AuInSn [F-43m] by LDA => ΔH<sub>f</sub> -0.2 eV/atom
chalcopyrite beryllium silicon nitride by r²SCAN => ρ<sub>calc</sub> 3.248 g/cm3, average distance from each atom to its closest neighbor 1.748 Å, lattice parameter a 4.050 Å, c 8.116 Å, mean bond length between the Be site and its 4 nearest neighbours 1.769 Å; vs experimental value: BeSiN2 (wurtzite, P63mc): density 3.24 g/cm³ (X-ray density)
TaAgCo4 [F-43m] by GGA-PBEsol => ΔH<sub>f</sub> 0.0 eV/atom
CrVO4-type gallium phosphate by GGA-PBEsol => static relative permittivity 11; vs experimental value: GaPO4 (P3121): static permittivity 6.2 (single crystal, in the basal plane, 293 K, dielectric measurement at 50 kHz)
Mg<sub>4</sub>P<sub>2</sub>O [I4/mmm] by MS-PBEl (remark: doubtful) => directionally averaged hole effective mass (harmonic mean) 0.592 m0
Pb2Ge2SeTe3 [R-3m] by r²SCAN (remark: doubtful) => electron effective mass m* 0.12 m0
LaLi<sub>4</sub>In [Cmmm] by HSE (remark: without LO-TO splitting) => highest optical phonon frequency at Γ 401 cm⁻¹
Nb<sub>6</sub>WAl [Cmmm] by BLYP => DOS within ~0.2 eV of E<sub>F</sub> 0.784 states/eV per atom
Li<sub>2</sub>HgSnSeTe<sub>3</sub> [Cm], under uniaxial strain of +0.8% in the [010] direction by DD-r2SCANH => theoretical band gap 1.4 eV
Zr<sub>2</sub>MoN [Immm] by PET-MAD-S 1.6 (machine-learned potential) => K<sub>0</sub> 143 GPa
GaB<sub>2</sub>AlN<sub>3</sub>As [Pm] by GGA-PBEsol (remark: doubtful: the cell and its end members may not have kept one structure) => ΔE<sub>mix</sub> vs. Pm Ga<sub>3</sub>AlN<sub>3</sub>As and Pm B<sub>3</sub>AlN<sub>3</sub>As 92.98 meV atom⁻¹
Pb4SSeTe2 [R3m] by HLE17 (remark: doubtful) => electron effective mass m* 0.21 m0
SrCaAuCu [Amm2] by r²SCAN => EPC constant λ 0.259, electronic mean free path at T = 300 K 11.14 nm
TiPdSi [P63mc] by HSEsol => DOS within ~0.2 eV of E<sub>F</sub> 0.264 states/eV per atom
Ta<sub>2</sub>NiAl<sub>3</sub> [P6<sub>3</sub>/mmc] by r²SCAN => DOS within ~0.4 eV of E<sub>F</sub> 0.414 states/eV per atom
w-boron nitride, under uniaxial strain of -2.4% in the [1-100] direction by TPSS => theoretical lowest direct bandgap 8.551 eV; vs experimental value: BN (hexagonal (h-BN), P63/mmc): smallest direct gap 6.4 eV (film, 300 K, photocurrent spectroscopy)
MgCuZn [I4mm] by HSE (remark: doubtful: the k-mesh, or the interpolation on it, may be too coarse) => DOS within ~0.2 eV of E<sub>F</sub> 0.215 states/eV per atom, average band velocity magnitude at E<sub>F</sub> 12.35 10⁵ m/s
K<sub>2</sub>PtSe<sub>2</sub> [Immm], shear strain of +0.75% between the [100] and [010] directions by r²SCAN => average distance from each atom to its closest neighbor 2.832 Å, shortest bond length from K to its first coordination sphere 3.345 Å, maximum distance from K to its first-shell neighbors 4.280 Å
WMo<sub>2</sub>S<sub>4</sub>Te<sub>2</sub> [Cm], under uniaxial strain of -1% in the [010] direction by rVV10 (remark: without LO-TO splitting) => highest optical phonon frequency at Γ 404 cm⁻¹
AgCuAl<sub>4</sub> [P4/mmm] by GGA-PBEsol => minimum optical phonon frequency ω<sub>min</sub> at the Γ point (imaginary modes negative) 128.2 cm⁻¹
MoPd<sub>4</sub> [I4/m], +1% isotropic strain within the (001) plane by LDA (VWN) => DOS within ~0.2 eV of E<sub>F</sub> 0.825 states/eV per atom
Lu2Cu2S2TeSe [Cm] by HSE => minimum optical phonon frequency ω<sub>min</sub> at the Γ point (imaginary modes negative) 57.48 cm⁻¹
Sn<sub>5</sub>SeTe<sub>4</sub> [C2/m] by revPBE0 => theoretical band gap 0.7 eV
MgMn<sub>4</sub>Sn [F-43m] by GGA-PBEsol => atomic volume 13 Å³ per atom